Formula & Symmetry & Case & Theory & Remark & Result & observed \\
\hline
ScHSSe & Cmc2$_1$ & biaxial ε$_∥$ = +2%, (010) plane & r2SCAN+D3(BJ) & - & maximum first-shell S–neighbour separation r$_{max}$ 2.624 Å; ε$_{zz}$ (z normal to the (010) plane) -1.720 % & - \\
Ca4SiGe3 & Cm & - & r2SCAN+D3(BJ)+SOC & - & computed bandgap energy 0.00 eV & - \\
intermetallic Nb$_2$Os & P$\bar{3}$m1 & - & r2SCAN & - & mean density of states in a window of roughly ±0.2 eV centred on E$_F$ 0.576 states/eV per atom; Fermi velocity averaged over the Fermi surface 6.003 10⁵ m/s & - \\
calcium lanthanum oxide CaLa$_2$O$_4$ & Cmcm & - & TASK & - & conduction-band effective mass 0.97 m_0 & - \\
cubic SrFeO$_3$ & - & biaxial ε$_∥$ = +2%, (001) plane & PET-OMat-S (machine-learned potential) & - & strain energy per atom 7.203 meV atom⁻¹; avg. in-plane stress (+ = tension) 4.658 GPa & - \\
CdHg$_2$S$_2$Se & R3m & biaxial ε$_∥$ = -1.5%, (0001) plane & r2SCAN & - & length of lattice vector a 4.185 Å; lattice parameter c 31.61 Å; density 6.824 g/cm³; mean NN distance 2.565 Å; minimum distance from S to its nearest neighbors 2.541 Å; maximum first-shell S–neighbour separation r$_{max}$ 2.572 Å & - \\
Ge3As2Sb & C2/m & +3% biaxial strain in the (001) plane, other dimensions held & HSE06+D3 & - & computed bandgap energy 0.65 eV & - \\
intermetallic PtCo$_3$Al$_4$ & P4/mmm & - & PBEsol & - & C$_{33}$ 268.6 GPa; C$_{44}$ 123.6 GPa; Poisson's ratio from the Hill-averaged bulk and shear moduli 0.268; longitudinal wave velocity of the polycrystalline aggregate 6.420 km/s; polycrystalline transverse sound velocity 3.616 km/s; Θ$_D$ (elastic) 522.9 K & - \\
Sn2Ge5Se3Te4 & Cm & - & HSE06 & - & computed bandgap energy 0.17 eV & - \\
intermetallic TiCu$_2$Al & P6$_3$/mmc & +1.5% biaxial strain parallel to (0001), zero out-of-plane strain & PBEsol & - & mean density of states in a window of roughly ±0.2 eV centred on E$_F$ 0.438 states/eV per atom; strain energy per atom 6.119 meV atom⁻¹; avg. in-plane stress (+ = tension) 4.972 GPa & - \\
Cu$_3$PSe$_4$ & Pmn2$_1$ & [100] axis strained uniaxially by +1% & GW (G0W0 from r2SCAN) & doubtful: the result may owe much to the strain of another method's geometry & computed bandgap energy 0.62 eV & unstrained Cu3PSe4 (Pmn21): band gap = 1.35 eV (optical band gap) \\
Ca$_2$N$_2$S & C2/c & at a pressure of 4 GPa & PBEsol & - & average volume per atom 15.9 Å³/atom & - \\